crystal, symmetry, system, method, remark, result, measured
GaP, "Pa-3, No. 205", on the lattice of GaAs, r2SCAN, -, theoretical E_gap 0.30 eV, "unstrained GaP (zincblende, F-43m): band gap 2.25 eV (300 K)"
B3 AlP, -, -, PBEsol, -, theoretical E_gap 1.49 eV, "band gap 2.45 eV (zincblende, 298 K, indirect)"
HSeY, "P-6m2, No. 187", +2.4% uniaxial strain along [11-20], PBEsol, -, min. optical phonon freq. at Γ (imag. as negative) 185.2 cm^-1, -
Co2Ga2La3, "Pbcm, No. 57", -, PBE, -, E_f -0.40 eV/atom, -
ordered Ba0.5Sr0.5TiO3, "R3m, No. 160", -2% biaxial strain in the (0001) plane, PET-OMat-S+D3(BJ) (machine-learned potential), -, strain energy E_s 10.86 meV atom⁻¹; average in-plane stress (tensile positive) -7.224 GPa, -
BaAl2SnO6, R32, at 2.5 GPa, WC, -, theoretical E_gap 0.28 eV, -
ordered Y3Ta0.5Nb0.5O7, "C2/m, No. 12", -, PBE, -, unit cell dimension a 10.54 angstrom; b 7.447 angstrom; lattice parameter c 7.509 angstrom; ρ_calc 5.812 g/cm3; average nearest-neighbor distance 2.102 angstrom; angle between the a and c axes of the conventional cell 90.02 deg, -
BiCuCoSn, P3m1, -, PBEsol, -, E_f 0.03 eV/atom, -
InO6Sr2Ta, "P4/mmm, No. 123", -, PBEsol, doubtful, orientationally averaged effective hole mass (harmonic average) 0.616 m_e, -
BaHfO6PbZr, "Pmm2, No. 25", -, PBEsol, -, theoretical E_gap 3.29 eV, -
Fe2PtPd, Pmm2, spins ferromagnetic, r2SCAN, -, total magnetic moment per atom 1.71 μ_B/atom, -
tetrataenite (FeNi), -, -0.75% uniaxial strain along [001], r2SCAN, -, total magnetic moment per atom 1.78 μ_B/atom, "unstrained Fe0.5Ni0.5 (alloy, Fm-3m): saturation moment per atom 1.69 μB (experimental value quoted from Swartzendruber et al.)"
AuBe5-type Cu5Lu, -, -1% biaxial strain in the (001) plane, PET-OMAD-S (machine-learned potential), -, cell volume per atom 13.5 A^3/atom, -
ordered ZnS0.75Se0.25, "P3m1, No. 156", -, PBEsol, -, E_f -0.78 eV/atom, -
Sc3Ga3WO12, R3, -, optB86b-vdW, doubtful, orientationally averaged effective hole mass (harmonic average) 2.763 m_e, -
CoNiRuSi6, "P3m1, No. 156", -, r2SCAN, -, E_f -0.36 eV/atom, -
HfNb3O8, Immm, +3.6% biaxial strain in the (010) plane, PBE, -, theoretical E_gap 0.00 eV, -
C3GeO8, "C2, No. 5", -, r2SCAN, -, theoretical smallest valence-to-conduction band gap at the same k-point 5.174 eV, -
AlMg6Sn, "P-6m2, No. 187", -, PBE, -, D(E) averaged from about 0.2 eV below to about 0.2 eV above E_F 0.377 states/eV per atom, -
C5Hf4Nb, "I4/mmm, No. 139", -, PBEsol, -, cell volume per atom 11.9 A^3/atom, -
ZrSe3, P21/m, +0.75% uniaxial strain along [100], GFN1-xTB (tight binding), -, cell volume per atom 22.1 A^3/atom, unstrained ZrSe3 (P21/m): volume 23.74 Å³/atom (diffraction)
ordered Sn0.5Si0.5O2, "R-3m, No. 166", at 2 GPa, r2SCAN, doubtful, orientationally averaged effective hole mass (harmonic average) 3.745 m_e, -
AlN3ScY, "Cm, No. 8", -, r2SCAN, -, shortest bond length from Al to its first coordination sphere 2.098 angstrom; maximum first-shell Al–neighbour separation r_max 2.250 angstrom, -
Na2Bi2S3Se, Imm2, -3.6% uniaxial strain along [010], PBE, -, cell volume per atom 24.3 A^3/atom, -
anti-rutile NTi2, -, -, r2SCAN, -, cell volume per atom 12.3 A^3/atom, volume 12.37 Å³/atom (diffraction)
BeSeTeZn, "Pmm2, No. 25", -, PBE+D3(BJ), -, E_f -0.30 eV/atom, -
cubic F6K2Si, -, -, PET-OMat-S (machine-learned potential), -, cell volume per atom 15.6 A^3/atom, volume 14.99 Å³/atom (diffraction)
Co2Dy3Si2, "Pbcm, No. 57", -, PBE, -, E_f -0.64 eV/atom, -
Cu2AlGaO4, P-3m1, -, r2SCAN, -, m_e* 0.57 m_e, -
Cu5Ni4Pt, "P4/mmm, No. 123", -, PBEsol, -, E_f 0.06 eV/atom, -
As2O7Sn, "P2_1/c, No. 14", -, LDA, -, avg. NN distance at the Sn site (5 neighbors) 2.039 angstrom, -
Cs2FI, R-3m, at 4.5 GPa, PBE, -, cell volume per atom 33.8 A^3/atom, -